compound & symmetry & method & volume [Å³/atom] & measured \\
\hline
Tl2Pt3S4 & Fmmm & r2SCAN+rVV10 & 22.3 & - \\
FeSr4O5 & C2, monoclinic & r2SCAN+rVV10 & 15.7 & - \\
CuSiO3 & Pmma & r2SCAN+D4 & 11.3 & CuSiO3 (R-3): volume = 15.50 Å³/atom (diffraction) \\
CaCsBr2Cl & P4/mmm, tetragonal & r2SCAN+rVV10 & 34.4 & - \\
Rb2TlTaS4 & I-42m & r2SCAN+rVV10 & 30.2 & - \\
SnRhAg2Se4 & P2/m, monoclinic & r2SCAN & 21.0 & - \\
SnBr2 & C2/m & rVV10 & 32.2 & - \\
InLiI4 & R3, rhombohedral & PBE & 54.8 & InLiI4 (P21/c): volume = 40.04 Å³/atom (diffraction) \\
CuRbC2 & P4_2/mmc, tetragonal & HSE06 & 25.9 & volume = 25.13 Å³/atom (diffraction) \\
Os2SbAsTe2 & P-1, triclinic & r2SCAN & 21.4 & - \\
CuAgF3 & Imma, orthorhombic & r2SCAN & 12.1 & - \\
Fe3MnTa4 & P4/mmm, tetragonal & r2SCAN & 14.3 & - \\